Formula & Space group & Case & Theory & Remark & Result & measured \\
\hline
famatinite-type In0.75Ga0.25As & I-42m, #121 & - & r2SCAN & - & θD^el 268.8 K & - \\
Cd4SSe3 & R3m & - & r2SCAN & - & cell volume per atom 27.9 Å³ per atom & - \\
HgPb3Se4 & P-43m & - & LDA & - & computed bandgap 0.00 eV & - \\
MoWTe4 & P-3m1 & 2 + 2 superlattice & r2SCAN+rVV10 & - & crystal density 8.513 g/cm³; average nearest-neighbour interatomic distance 2.722 Å; unit-cell parameter a 3.541 Å; unit cell dimension c 28.40 Å; average distance between Mo and its 6 nearest neighbours 2.720 Å; average distance between W and its 6 nearest neighbours 2.723 Å & - \\
Y3Fe2Zn & P4/mmm & - & HSE06 & doubtful & E_f -0.10 eV atom⁻¹ & - \\
Nb2 Ta2 V1 & C2/m, #12 & - & PBEsol & - & computed bandgap 0.00 eV & - \\
Hf1 S2 Se2 Sn1 & Cm, #8 & uniaxial strain ∥ [001]: -3% & GAM & - & near-Fermi-level density of states (DOS, window half-width ≈ 0.2 eV) 0.085 states/eV per atom & - \\
Sn2Ge2SSe3 & R3m & -0.75% uniaxial strain along [11-20] & HSE06 & - & cell volume per atom 24.9 Å³ per atom & - \\
Nb2 Pd1 & I4/mcm, #140 & - & HSE12 & - & frequency of the lowest Γ-point optical mode (negative values denote imaginary frequencies) 69.06 cm^-1 & - \\
ordered Cd0.25Zn0.25Hg0.5S0.25Te0.75 & Amm2, #38 & (001) plane strained biaxially by -1.6% & HSE06 & - & computed lowest direct bandgap 0.642 eV; strain energy per atom 2.675 meV/atom; mean biaxial stress (tension positive) -0.828 GPa & - \\
GaAl5As6 & C222 & - & GFN1-xTB (tight binding) & - & cell volume per atom 22.1 Å³ per atom & - \\
S2 Si1 & Pna2_1, #33 & - & PBEsol & - & frequency of the lowest Γ-point optical mode (negative values denote imaginary frequencies) 87.61 cm^-1 & - \\
ordered SnS1.5Te0.25Se0.25 & Cm, #8 & - & LDA & - & near-Fermi-level density of states (DOS, window half-width ≈ 0.4 eV) 0.126 states/eV per atom; ΔH_mix relative to Sn2S3Se (C2/m) and Sn2S3Te (C2/m) 0.730 meV/atom & - \\
Ni2In-type CaF2 & P6_3/mmc, #194 & - & HSE06 & - & computed lowest direct bandgap 8.321 eV & CaF2 (Fm-3m): smallest direct gap 12.1 eV (far-UV reflectance) \\
B2 In3 P2 Sb3 & R3m, #160 & - & optB88-vdW & - & computed bandgap 0.00 eV & - \\
O4 P1 Sc1 & Cmmm, #65 & - & PET-OMAD-S (machine-learned potential) & - & cell volume per atom 9.5 Å³ per atom & O4 P1 Sc1 (I41/amd): volume 10.50 Å³/atom (diffraction) \\
ordered Cs0.5Na0.5ZnP & P4mm, #99 & - & LDA & - & cell volume per atom 22.6 Å³ per atom & - \\
ordered In0.2Al0.8P0.2Sb0.8 & R3m, #160 & - & r2SCAN+SOC & - & E_f -0.28 eV atom⁻¹ & - \\
In1 Li1 Pt1 Zr1 & F-43m, #216 & - & HLE16 & - & directionally averaged hole effective mass (harmonic mean) 0.833 m₀ & - \\
Ni1 Sc1 Sn1 & P6_3mc, #186 & - & PET-OMat-S (machine-learned potential) & - & cell volume per atom 18.4 Å³ per atom & Ni1 Sc1 Sn1 (Pnma): volume 18.03 Å³/atom (diffraction) \\
N3 Nb1 Ta1 V1 & P3, #143 & - & vdW-DF-cx & doubtful: it includes the strain energy of another functional's geometry & E_f -1.28 eV atom⁻¹ & - \\
As1 In5 N1 P3 & Imm2, #44 & - & HISS+SOC & - & computed bandgap 0.88 eV & - \\
Y2CuGa & P4/mmm & - & MACE-MPA-0 (machine-learned potential) & - & cell volume per atom 22.2 Å³ per atom & - \\
Cu1 Si1 Sr1 & P4/nmm, #129 & in the unit cell of SrIrSi & HSE12s & - & near-Fermi-level density of states (DOS, window half-width ≈ 0.2 eV) 0.337 states/eV per atom & - \\